Computed values

With DFT-PBEsol, we obtain for MoTaSe4 (space group P-6m2) (+1.6% uniaxial deformation along [11-20]) a density of states within about 0.2 eV of the Fermi level of 0.432 states/eV per atom. Calculations on Co3Rh (space group Pm-3m) with PET-OMat-S (machine-learned potential) yield an elastic Debye temperature of 428.9 K. Calculations on ordered LiNb0.5Ta0.5O3 (space group R-3) with HSE06@PBE yield a theoretical band gap of 4.73 eV. Calculations on a sheet of SnVS2Se2 (uniaxially strained in-plane by +1.5%, normal to a shortest lattice vector, remaining dimensions unchanged) with MACE-MPA-0 (machine-learned potential) yield an energy relative to the unstrained cell of 1.377 meV/atom and a uniaxial stress, positive in tension of 0.742 N/m. With MEAM (force field), we obtain for NiCo7Fe8 (space group P4/mmm) (at 9 GPa) a volume of 11.2 Å³ per atom. Calculations on TiSnSr2O6 (space group P4/mmm) with DFT-PBEsol yield an elastic constant C33 of 316.9 GPa and an elastic constant C44 of 95.26 GPa. With PBEsol+D3(BJ), we obtain for mercuric sulfide (space group P63mc) (remark: doubtful: it includes the strain energy of another functional's geometry) a formation energy of -0.19 eV per atom. When HgS (α, P3121) is measured, the formation enthalpy is -58 kJ/mol. Calculations on Cr2VO6 (space group P-421m) with DFT-PBEsol yield a density of 4.891 g/cm³, a mean distance to the nearest neighbour of 1.871 Å, a lattice constant a of 4.453 Å and a lattice constant c of 8.594 Å. Calculations on PbSi2CGe2 (space group P3m1) with PET-OMAD-S (machine-learned potential) yield an elastic constant C11 of 114.3 GPa, an elastic constant C12 of 53.47 GPa, an elastic constant C13 of 34.53 GPa, an elastic constant C33 of 103.5 GPa and an elastic constant C44 of 0.14 GPa. Calculations on ordered HfSn0.5Si0.5O4 (space group I-4m2) ((001) in-plane biaxial strain of -1.5%) with DFT-PBE yield a lattice constant a of 6.646 Å, a lattice constant c of 6.482 Å, a density of 7.329 g/cm³, a mean distance to the nearest neighbour of 1.842 Å, a shortest distance from Si to its first shell of neighbours of 1.656 Å and a longest distance from Si to its first shell of neighbours of 1.656 Å. Calculations on ordered WSe0.5Te1.5 (space group P-6m2) with rev-vdW-DF2 yield a volume of 24.4 Å³ per atom. With DFT-PBE, we obtain for ordered GaP0.5As0.5 (space group P3m1) (remark: without LO-TO splitting) a highest zone-center phonon frequency of 336 cm⁻¹. Calculations on Hf2N2S (space group P63/mmc) with DFT-PBEsol (remark: without LO-TO splitting) yield a highest zone-center phonon frequency of 625 cm⁻¹. With DFT-PBEsol, we obtain for GaPO4 (space group Pnma) (remark: doubtful: two programs disagree under PBEsol) a hole mass (harmonic mean over directions) of 1.865 m_e. With PBE+D3(BJ), we obtain for WSSe (space group P-6m2) (P-6m2 order with 0% unlike pairs) a volume of 18.6 Å³ per atom. Calculations on tetragonal germanium oxide with SevenNet-0 (machine-learned potential) yield a volume of 9.7 Å³ per atom. Measurements on GeO2 (P42/mnm) find a volume of 9.23 Å³/atom (diffraction). Calculations on SD-Li2PNO2 (+3% (010) biaxial strain, out-of-plane dimension fixed) with DFT-PBEsol (remark: without LO-TO splitting) yield a highest zone-center phonon frequency of 1056 cm⁻¹. With SevenNet-l3i5 (machine-learned potential), we obtain for AlBN2 (space group P3m1) a volume of 8.3 Å³ per atom. Calculations on strontium stannate (space group Imma) (at 2.5 GPa) with rigid-ion Morse (force field) yield a volume of 13.2 Å³ per atom. Measurements on SrSnO3 (Pnma) at ambient pressure find a volume of 13.13 Å³/atom (diffraction). Calculations on CoPdF4 (space group Cmmm) with CHGNet 0.3.0 (machine-learned potential) yield a volume of 13.2 Å³ per atom. Calculations on MnBN2 (space group P-3m1) (at 8 GPa) with DFT (LDA) yield a net magnetic moment of 0.08 μB per atom. With RPBE, we obtain for ZnGeN2 (space group R3m) (at 10 GPa) a lowest optical phonon at the zone centre (negative if imaginary) of 106.2 cm⁻¹. With PBE+D4, we obtain for ordered AlP0.5As0.5 (space group R3m) a hole mass (harmonic mean over directions) of 0.290 m_e, a shear modulus (Hill average) of 44.97 GPa, a Young's modulus (Hill average) of 113.6 GPa, an elastic constant C11 of 148.9 GPa and an elastic constant C12 of 50.28 GPa. With PBE+U, we obtain for zinc-blende cuprous bromide a theoretical smallest direct gap of 1.470 eV. In experiments on CuBr (F-43m), the band gap is 3.08 eV (direct). With MACE-MPA-0+D3(BJ) (machine-learned potential), we obtain for magnesium germanium nitride (space group R3m) an elastic constant C44 of 47.65 GPa, a Poisson's ratio (Hill average) of 0.286, a longitudinal speed of sound in a polycrystal of 7.145 km/s, a transverse speed of sound in a polycrystal of 3.909 km/s and an elastic Debye temperature of 564.0 K. Calculations on Ga3Ti (space group Pm-3m) with SCAN yield a volume of 15.3 Å³ per atom. In experiments on Ga3Ti (I4/mmm), the volume is 15.67 Å³/atom (diffraction). With DFT (LDA), we obtain for AuIn3 (space group Fm-3m) (at the lattice parameters of In3Ga) a density of states within about 0.2 eV of the Fermi level of 0.402 states/eV per atom. With DFT-PBEsol, we obtain for NbVCN (space group P3m1) a lowest optical phonon at the zone centre (negative if imaginary) of 198.2 cm⁻¹. With PET-MAD-S 1.6 (machine-learned potential), we obtain for ordered Hg0.5Zn0.5S0.5Se0.5 (space group P3m1) ((0001) in-plane biaxial strain of +1.6%) (remark: without LO-TO splitting) a highest zone-center phonon frequency of 301 cm⁻¹. Calculations on a sheet of ScSbTe3 with DFT-PBEsol yield a mean electron effective mass of 0.27 electron masses. Calculations on PtAu (space group Pm-3m) with PET-OMAD-S (machine-learned potential) yield a volume of 16.0 Å³ per atom. Calculations on α-VSO5 (AFM, alternating (100) planes) with DFT-PBE yield a net magnetic moment of 0.00 μB per atom.